Calculated properties

| compound | symmetry | functional | remark | longitudinal speed of sound in a polycrystal [km/s] | transverse speed of sound in a polycrystal [km/s] | elastic Debye temperature [K] | expt. |
|---|---|---|---|---|---|---|---|
| ZnCoMn2 | F-43m, no. 216 | MACE-MPA-0 (machine-learned potential) | - | 5.019 | 2.512 | 365.2 | - |
| VAl2O5 | Cmcm, no. 63 | DFT (PBEsol) | - | 9.203 | 5.038 | 777.3 | - |
| SnY4SbSeS | P2/m, no. 10 | hybrid DFT (HSE06) | - | 4.747 | 2.780 | 309.1 | - |
| Bi2Mg6N | Fm-3m, no. 225 | MACE-MPA-0 (machine-learned potential) | - | 3.545 | 1.684 | 204.9 | - |
| AlS | Fm-3m, no. 225 | PET-OMat-S (machine-learned potential) | - | 6.399 | 2.579 | 333.9 | - |
| Ta3NbAu8 | Immm | DFT (PBEsol) | - | 4.150 | 2.012 | 262.9 | - |
| Sc4AlInSi4 | P4/m | DFT (PBEsol) | - | 6.900 | 4.110 | 520.9 | - |
| Ag2Li4NaKI8 | Cm, no. 8 | DFT (PBEsol) | - | 2.225 | 0.792 | 81.10 | - |
| AgPdYMg | F-43m, no. 216 | MACE-MPA-0 (machine-learned potential) | - | 3.494 | 1.220 | 151.0 | - |
| Cu2NiRh | R-3m, no. 166 | DFT (PBEsol) | - | 5.668 | 2.917 | 427.1 | - |
| rocksalt PbTe | Fm-3m, no. 225 | PET-OMat-S (machine-learned potential) | - | 2.788 | 1.502 | 151.9 | longitudinal speed of sound = 2900 m/s, or 2.9 km/s (NaCl type), transverse speed of sound = 1610 m/s (rock-salt, ultrasonic), Debye temperature = 130 K (calorimetric) |
| AlGa2AsP2 | C222_1, no. 20 | GFN1-xTB (tight binding) | - | 5.351 | 3.026 | 355.8 | - |
| GaInCdGeN4 | I-4, no. 82 | DFT (PBEsol) | - | 6.196 | 3.309 | 466.4 | - |
| Sn2AgCu5Sb2 | Pm, no. 6 | DFT (r2SCAN) | - | 3.647 | 1.381 | 178.8 | - |
| AgZn | Fd-3m, no. 227 | SevenNet-0 (machine-learned potential) | - | 3.388 | 1.163 | 154.5 | AgZn (Pm-3m): Debye temperature = 217 K (from the low-temperature heat capacity, on a polycrystal) |
| AuAgPt8 | P2/m, no. 10 | DFT (PBEsol) | - | 4.087 | 1.765 | 239.0 | - |
| RhZrAs | F-43m, no. 216 | PET-OMat-S (machine-learned potential) | - | 5.260 | 2.659 | 332.9 | - |
| NiPd2 | C2/m, no. 12 | DFT (PBEsol) | - | 4.947 | 2.188 | 309.9 | - |
| IrNi5 | Cm | DFT (r2SCAN) | - | 5.444 | 2.737 | 407.1 | - |
| UHf3N4 | Pm-3m, no. 221 | DFT (LDA) | - | 5.981 | 3.442 | 500.0 | - |
| PdRh2PtAg2 | C2/m | DFT (PBEsol) | - | 4.745 | 2.354 | 319.7 | - |
| Fe | Fm-3m, no. 225 | MACE-MPA-0 (machine-learned potential) | - | 4.273 | 2.898 | 432.6 | Fe (Im-3m): longitudinal speed of sound = 5.85 km/s (plate (bulk) velocity), transverse speed of sound = 3.26 km/s; Fe (phase not stated): Debye temperature = 453 K (calorimetric, average over temperature range) |
| Ta3Ti3In2 | I4mm | DFT (PBEsol) | - | 4.398 | 2.200 | 280.8 | - |
| Ni6Ir2Mn | P-1, no. 2 | DFT (PBEsol) | not the ground state | 5.572 | 2.971 | 439.0 | - |